Simulation summary

Crystal	Symmetry	Case	Method	Cell volume per atom [Å3/atom]	experiment
SiGe	R-3m	-	PBE	21.9	-
AuCu3-type MgPd₃	-	-	CHGNet 0.3.0 (machine-learned potential)	15.7	-
rhombohedral ordered PbS₀.₅Se₀.₅	#166	under 2 GPa	MACE-MPA-0 (machine-learned potential)	27.6	-
cubic Sr₂TiSnO₆	#225	-	PET-MAD-S 1.6+D3(BJ) (machine-learned potential)	12.6	-
tetragonal strontium zirconium trioxide	#99	-	PBE	14.8	SrZrO3 (Pnma): volume = 13.79 Å³/atom (diffraction)
cubic Cs₂CuAlCl₆	#225	-	PET-MAD-S 1.6 (machine-learned potential)	24.8	-
TiNbN2	P-6m2	-	PBE	10.2	-
tetragonal PdNiIn	#129	-	SevenNet-0 (machine-learned potential)	16.2	-
monoclinic MnFe₇	#10	-	MEAM (force field)	11.8	-
Fe2PtNi9	P4/mmm	+2% biaxial strain in the (001) plane	MACE-MPA-0 (machine-learned potential)	11.7	-
tetragonal WCrCN	#119	under 6 GPa	PBEsol	9.2	-
In	Im-3m	-	SevenNet-l3i5 (machine-learned potential)	27.8	In (I4/mmm): volume = 26.02 Å³/atom (diffraction)
Sn2SSe	P4/nmm	-	r2SCAN	27.7	-
Ca2FeNbO6	P4/mmm	-	PBEsol	11.6	-
trigonal ordered WSe₀.₅Te₁.₅	#156	biaxial ε_∥ = +1.2%, (0001) plane	rVV10	25.7	-
rutile-type copper difluoride	#136	biaxial ε_∥ = -1.2%, (001) plane	PBEsol	11.1	unstrained CuF2 (P21/c): volume = 11.45 Å³/atom (diffraction)
Hg-1223 (HgBa₂Ca₂Cu₃O₈)	-	under uniaxial strain of +0.8% in the [100] direction	PBEsol	14.6	-
tetragonal BaCoFeAs₂	#119	biaxial ε_∥ = +2%, (001) plane	PBE	20.2	-
Ge2SiN4	Fd-3m	-	r2SCAN	9.4	-
orthorhombic InGaAlP₃	#44	-	GFN1-xTB (tight binding)	23.1	-
trigonal ordered Al₀.₅Ga₀.₅N	#156	-	MACE-MPA-0 (machine-learned potential)	11.2	-
Co5Pd	R32	-1% uniaxial strain along [1-100]	PBEsol	11.1	-
L10 TiGa	#123	biaxial ε_∥ = -2.4%, (001) plane	PBE	15.4	-
monoclinic ordered Mo₀.₅W₀.₅Te₂	#12	under uniaxial strain of +2.4% in the [010] direction	rev-vdW-DF2	25.8	-
alpha-copper indium selenide	-	-	PBE	25.4	volume = 24.26 Å³/atom (diffraction)
trigonal CuGaSSe	#156	under uniaxial strain of -0.75% in the [0001] direction	PET-MAD-S 1.6 (machine-learned potential)	20.6	-
rhombohedral Mn₂PI	#166	-	PBE	20.2	-
chalcopyrite silver indium ditelluride	-	-	PBE+D3	34.0	volume = 33.02 Å³/atom (diffraction)
SrTiO3	Amm2	-	PBEsol	11.9	SrTiO3 (Pm-3m): volume = 11.91 Å³/atom (diffraction)
tetragonal Cu₂AsF	#115	-	vdW-DF-cx	15.0	-
tetragonal YFe₂B₂	#139	-	PET-OMat-S (machine-learned potential)	12.3	-
wurtzite indium mononitride	#186	under uniaxial strain of +1.5% in the [11̄00] direction	r2SCAN	15.7	unstrained InN (P63mc): volume = 15.39 Å³/atom (diffraction)